Computed values

[DFT-r2SCAN] V6SiC3 in P21/m: formation energy from the elements = -0.5 eV per atom
[DFT-r2SCAN] Ru3CoCa2B4 in C2: formation energy from the elements = -0.4 eV per atom
[DFT-r2SCAN] Pr2Mn3Cu9As7 in P-6: formation energy from the elements = -0.5 eV per atom
[r²SCAN+rVV10] Cd5OS4 in I-4m2: formation energy from the elements = -0.8 eV per atom
[DFT-r2SCAN] SnPt7Sb2 in I4/mmm: formation energy from the elements = -0.3 eV per atom
[DFT-r2SCAN] lanthanum magnesium titanate in R-3: formation energy from the elements = -3.6 eV per atom
[DFT-r2SCAN] CuY3GeSe7 in P6_3: formation energy from the elements = -1.5 eV per atom
[DFT-r2SCAN] Ag2CdIn2S5 in C2221: formation energy from the elements = -0.6 eV per atom
[DFT-r2SCAN] CrB-type HfAl in Cmcm: formation energy from the elements = -0.5 eV per atom; vs measured: formation enthalpy = -79.79 kJ/mol (direct synthesis calorimetry)
[DFT-r2SCAN] CdIr in Pm-3m: formation energy from the elements = 0.3 eV per atom
[DFT-r2SCAN] Ir2Y2Ge in C2/c: formation energy from the elements = -0.9 eV per atom
[DFT-r2SCAN] Ca24Hf3RuO32 in Pm-3m: formation energy from the elements = -3.2 eV per atom
[DFT-r2SCAN] Cd5Au3Sr2 in Ibam: formation energy from the elements = -0.5 eV per atom
[DFT-r2SCAN] Cu2Rh3Sb in P-3m1: formation energy from the elements = -0.2 eV per atom
[DFT-PBEsol] ZrB12 in Fm-3m: formation energy from the elements = -0.2 eV per atom
[DFT-r2SCAN] weberite strontium pyroantimonate: formation energy from the elements = -2.3 eV per atom
[DFT-r2SCAN] Ag3Mg2 in I4/mmm: formation energy from the elements = -0.2 eV per atom
[DFT-r2SCAN] magnesium pyrovanadate in C2/c: formation energy from the elements = -2.8 eV per atom; vs measured: Mg2V2O7 (phase not stated): formation enthalpy = -2836 kJ/mol, or -2.672 eV/atom (298 K)
[DFT-r2SCAN] AuK3Te in Pnma: formation energy from the elements = -0.8 eV per atom
[r²SCAN+rVV10] MnMgTe2 in P-4m2: formation energy from the elements = -0.8 eV per atom
[r²SCAN+rVV10] CeAsS in Pnma: formation energy from the elements = -1.8 eV per atom
[DFT-HSE06] strontium tetraborate in Pmn2_1: formation energy from the elements = -2.7 eV per atom; vs measured: formation enthalpy = -3332.6 kJ/mol (orthorhombic, 298 K)
[r²SCAN+rVV10] Ba2AgP2O8 in C2/m: formation energy from the elements = -2.6 eV per atom
[DFT-r2SCAN] Ni15MoSi24 in P3m1: formation energy from the elements = -0.3 eV per atom
[vdW-DF3-opt2] Bi4Te3S3 in R3m: formation energy from the elements = -0.3 eV per atom
[r²SCAN+U] ZrNi16Si15O48 in P1: formation energy from the elements = -2.4 eV per atom
[DFT-r2SCAN] TiSn9O20 in C2/m: formation energy from the elements = -2.0 eV per atom
[r²SCAN+rVV10] YRbTe2 in P6_3/mmc: formation energy from the elements = -1.7 eV per atom
[DFT-r2SCAN] YRb3O3 in C2/m: formation energy from the elements = -2.1 eV per atom
[r²SCAN+rVV10] TaTi2Pb27O33 in P1: formation energy from the elements = -1.6 eV per atom
[DFT-r2SCAN] L12 PtNi3: formation energy from the elements = -0.1 eV per atom
[B3LYP] W8PbBa7O32 in I-4: formation energy from the elements = -2.8 eV per atom